Within DFT (r2SCAN), B2 KH (-2.4% biaxial strain in the (001) plane) is found to have an average volume per atom of 18.1 A^3/atom. In experiments on unstrained KH (Fm-3m), the volume is 23.15 Å³/atom (diffraction).
LaSi2Al2 (I4/mmm, No. 139) was studied in PET-MAD-S 1.6 (machine-learned potential), where its average volume per atom equals 19.0 A^3/atom.
Within hybrid DFT (HSE06), SrMgIn4Pd2 (Immm, No. 71) is found to have an average volume per atom of 23.2 A^3/atom.
Ba4PBiO (I4mm) was studied in DFT (PBEsol), where its average volume per atom equals 33.8 A^3/atom.
LiHfRhSn (F-43m, No. 216) was studied in DFT (r2SCAN), where its average volume per atom equals 16.4 A^3/atom.
LiCo2Si (Fm-3m) was studied in MACE-MPA-0 (machine-learned potential), where its average volume per atom equals 10.3 A^3/atom.
Within hybrid DFT (HSE06), Nb3Mn2Ag (P4/mmm, No. 123) is found to have an average volume per atom of 15.4 A^3/atom.
Within rVV10, MoO3-II (-0.75% uniaxial strain along [001]) is found to have an average volume per atom of 12.8 A^3/atom. In experiments on unstrained MoO3 (Pnma), the volume is 12.69 Å³/atom (diffraction).
Nb3Sb (Pm-3n, No. 223) (at 4 GPa) was studied in DFT (PBEsol), where its average volume per atom equals 17.6 A^3/atom. Measurements on Nb3Sb (Pm-3n) at ambient pressure find a volume of 18.24 Å³/atom (diffraction).
CrIr2 (Fmmm, No. 69) was studied in DFT (PBEsol) (remark: doubtful: it relaxed to a cell whose proportions differ from the given one's by over 8%), where its average volume per atom equals 13.1 A^3/atom.
HfPdCu4 (F-43m) was studied in MACE-MPA-0 (machine-learned potential), where its average volume per atom equals 13.7 A^3/atom.
C4F12P2 (P-1, No. 2) (at 1.5 GPa) was studied in HSE06+D3(BJ), where its average volume per atom equals 12.5 A^3/atom.